## YMg2SbO6 (C2/m), (010) surface
r2SCAN results
ionisation energy: 6.25 eV

## Rb4Zn6Ga4SnBi8Sb4 (I-42m)
HSE06 results
calculated minimum direct band gap: 0.81 eV

## NbMn (Pm-3m), double counting: fixed, bands: r2scan, kelvin: 600, wavelength: 5000
r²SCAN+DMFT at 600 K with a fixed double counting results
energy gap of the paramagnetic phase in the DMFT optical-response calculation: 0.0 eV
reflectance at a wavelength of 5000 nm from dynamical mean-field theory: 95 %
DMFT-calculated linear absorption coefficient for 5000 nm light: 45.9 per μm
DMFT optical spectral weight below 0.5 eV relative to band theory: 90 %
DMFT solar absorptance of a flat surface: 36 %
light transmittance τv (metal film, thickness 10 nm, DMFT): 10 %

## Ca2(O2)Cl2 (C2/m)
HSE06 results
calculated band gap: 5.59 eV

## beryllium aluminum oxide (BeAl2O4) (Fd-3m), (100)-oriented surface
r2SCAN results
ionisation energy: 6.48 eV

## magnesium tantalum oxide (MgTa3O8) (Immm)
r2SCAN results
remark: the magnetic order is undecided
magnetization M: 0.08 μB per atom

## cobalt zinc silicide (Co3ZnSi2) (P4/mmm)
r2SCAN results
bulk modulus: 209 GPa

## Fe5Ni4Al (P4/m)
r2SCAN results
density: 7.79 g/cm³
energy relative to the most stable decomposition products: 63 meV/atom
cohesive energy: 4.69 eV/atom
density of states at the Fermi level: 0.67 per eV per atom

## AgSiTe3 (P-31m)
r²SCAN+D4 results
V/N: 27.4 Å3/atom

## aluminum tungsten oxide (Al6W3O16) (P-1)
r²SCAN+U results
max. atomic moment: 0.56 Bohr magnetons
saturation magnetization: 0.00 T
E(lowest non-FM order) − E(FM): -2 meV per magnetic atom

## zinc aluminum silicide (ZnAl6Si2) (C2/m)
r²SCAN+rVV10 results
V/N: 15.2 Å3/atom

## bismuth scandium oxide (BiScO3) (Pnma)
r2SCAN results
magnetization M: 0.00 μB per atom

## Ni-Ru-Ir compound Ni2RuIr2 (C2/m)
r²SCAN+rVV10 results
formation energy: 0.04 eV/atom

## MnV2O6 (Pbcn)
r2SCAN results
calculated minimum direct band gap: 0.84 eV
expt.: MnV2O6 (C2/m): smallest direct gap = 1.44 eV (powder, diffuse reflectance)

## beryllium gallium sulfide (BeGa4S7) (Imm2)
r2SCAN results
calculated band gap: 1.93 eV

## Nb-W compound NbW3 (Pm-3n), (310)-oriented surface
r2SCAN results
electron work function: 4.27 eV